DFT results

Crystal & Symmetry & Case & Method & Formation energy per atom [eV per atom] & measured \\
\hline
cubic HgPb$_7$ & Fm-3m & - & r²SCAN+rVV10 & 0.0 & - \\
Fe31Ga & Fm-3m & - & DFT-r2SCAN & 0.0 & - \\
Rh2InSn2 & Pmmn & no spin & DFT-r2SCAN & -0.4 & - \\
rhombohedral HgCo$_{15}$(CO$_3$)$_{16}$ & R-3 & - & r²SCAN+U & -1.5 & - \\
Ga3(NO2)4(NO3)16As & I-4 & - & HSE06+D3 & -0.3 & - \\
monoclinic LaCuOTe & P2$_1$/m & spin-unpolarized & DFT-r2SCAN & -2.1 & - \\
Rb2SnP2 & Ibam & - & DFT-r2SCAN & -0.5 & - \\
Sc2(CN2)3 & R-3c & - & r²SCAN+rVV10 & -0.9 & - \\
monoclinic SrCaLaBiO$_6$ & Pc & - & r²SCAN+rVV10 & -2.7 & - \\
orthorhombic LaPd$_2$Al$_{10}$ & Fmmm & - & DFT-r2SCAN & -0.4 & - \\
Mg5Au4Zn4 & I4/m & - & DFT-r2SCAN & -0.4 & - \\
orthorhombic La$_3$Au$_9$In$_2$ & Immm & - & DFT-r2SCAN & -0.7 & - \\
hexagonal Ti$_2$CdN & P6$_3$/mmc & - & DFT-r2SCAN & -1.1 & - \\
monoclinic FeRe$_2$O$_8$ & C2/m & - & r²SCANh & -1.7 & - \\
monoclinic Ba$_{16}$Ti$_7$GeSe$_{32}$ & Cm & - & HSEsol & -1.9 & - \\
monoclinic CsAsSe$_2$ & P2$_1$/c & - & r²SCAN+rVV10 & -0.8 & - \\
WSb2O6 & C2/m & - & r²SCAN+rVV10 & -1.8 & - \\
rhombohedral NaBa$_3$VO$_6$ & R-3c & - & DFT-r2SCAN & -2.8 & - \\
B2 RuAl & Pm-3m & - & DFT-r2SCAN & -0.7 & formation enthalpy -109 kJ/mol (calorimetry) \\
monoclinic Hg$_{12}$Cd$_{11}$VO$_{24}$ & C2/m & - & DFT-r2SCAN & -0.9 & - \\
orthorhombic HgS$_2$ & Pbca & spin-unpolarized & DFT-HSE06 & -0.1 & - \\
Pd5InGe & P4/mmm & - & DFT-r2SCAN & -0.5 & - \\
tetragonal Cu$_8$TlAl$_{27}$As$_{18}$Se$_{18}$ & P-4m2 & - & r²SCANh & -0.7 & - \\
Ta & Pm-3m & no spin & DFT-r2SCAN & 0.1 & - \\
orthorhombic La$_2$NiGaSi$_2$ & Imm2 & - & DFT-r2SCAN & -0.8 & - \\
monoclinic Ag$_2$ZnIn$_2$S$_5$ & Cm & - & DFT-r2SCAN & -0.6 & - \\
monoclinic ZrMoO$_5$ & C2/c & - & DFT-r2SCAN & -2.7 & - \\
cubic MgO & F-43m & - & r²SCAN+rVV10 & -2.9 & MgO (periclase, Fm-3m): formation enthalpy -601.24 kJ/mol (298.15 K) \\
fcc La & Fm-3m & - & DFT-r2SCAN & 0.0 & - \\
rhombohedral MgCr$_2$F$_{12}$ & R-3 & - & r²SCAN+rVV10 & -2.7 & - \\
trigonal MgSb$_4$Te$_7$ & P-3m1 & - & vdW-DF3-opt2 & -0.2 & - \\
orthorhombic CaB$_2$C$_6$ & Cccm & spin-unpolarized & DFT-r2SCAN & -0.2 & - \\